trigonal CaGeMoO<sub>6</sub> [P312] by DFT (PBE) (remark: without LO-TO splitting) -> highest-frequency Γ mode without LO–TO splitting 732 cm^-1
rutile hafnium oxide by DFT (PBEsol) -> volume 13 Å3/atom; vs experimental value: HfO2 (P21/c): volume 11.53 Å³/atom (diffraction)
monoclinic ordered W<sub>0.5</sub>Mo<sub>0.5</sub>Si<sub>2</sub> [P2], +1.5% (001) biaxial strain by DFT (PBE) (remark: doubtful: it includes the strain energy of another functional's geometry) -> E<sub>strain</sub> -1.397 meV per atom
orthorhombic TaWCN [Pmm2], +1.5% [001] uniaxial strain by r2SCAN meta-GGA -> density of electronic states g(E) within roughly 0.2 eV on either side of the Fermi level 0.087 states/eV per atom
cubic K<sub>2</sub>AgRuF<sub>6</sub> [Fm-3m] by DFT-LDA (remark: doubtful: it includes the strain energy of another functional's geometry) -> enthalpy of formation -2.3 eV/atom
tetragonal TiY<sub>2</sub>Ge<sub>2</sub> [P4/mbm] by PET-OMat-S (machine-learned potential) -> volume 22 Å3/atom
monoclinic CoAu<sub>2</sub>Cu [C2/m] by DFT (PBEsol) -> enthalpy of formation 0.2 eV/atom
monoclinic PdMoTe<sub>4</sub> [P2/m], with the lattice vectors of PtMoTe<sub>4</sub> by rev-vdW-DF2 -> density of electronic states g(E) within roughly 0.2 eV on either side of the Fermi level 0.734 states/eV per atom
rhombohedral LaLuCO [R3m] by DFT (PBEsol) (remark: without LO-TO splitting) -> highest-frequency Γ mode without LO–TO splitting 530 cm^-1
cubic LiCaTiH<sub>6</sub> [F-43m] by WC -> maximum spin magnetic moment on a single atom 0.493 μB
O1-NiO2 [P-3m1], +0.75% biaxial strain in the (0001) plane by DFT-LDA -> volume 9 Å3/atom
hcp nickel by DFT (PBEsol) -> density of electronic states g(E) within roughly 0.2 eV on either side of the Fermi level 2.063 states/eV per atom, spin polarisation near the Fermi level -82.97 %, maximum spin magnetic moment on a single atom 0.682 μB; vs experimental value: Ni (Fm-3m): ordered moment 0.62 μB (for Ni, neutron scattering)
Li2BiNbO6 [Amm2] by B3LYP -> computed bandgap 2.1 eV
ScSbSe<sub>2</sub>Te, 2D sheet, in-plane ε<sub>xx</sub> = ε<sub>yy</sub> = +2% by HSEsol (remark: doubtful) -> electron affinity (EA) 5.1 eV
monoclinic scandium aluminate [Cm] by DFT (PBEsol) -> θ<sub>D</sub>^el 675.6 K
orthorhombic AlB<sub>5</sub>As<sub>6</sub> [Amm2] by DFT-LDA (remark: doubtful: it includes the strain energy of another functional's geometry) -> enthalpy of formation 0.5 eV/atom